Simulation summary

Pb₃SSe₂ (Immm, no. 71)
functional: PBEsol
remark: doubtful: it includes the strain energy of another functional's geometry
formation energy per atom: -0.5 eV atom⁻¹

Ga2PAs (P3m1)
functional: PBE
me*: 0.18 m_e

Cu₂Cd₃Sn₃O₈ (C2, no. 5)
functional: r2SCAN
calculated band gap: 0.6 eV

tetragonal thallium monoselenide
functional: HSE06
calculated Eg (direct): 0.914 eV
expt.: smallest direct gap = 0.99 eV (in the basal plane, polarised optical measurement)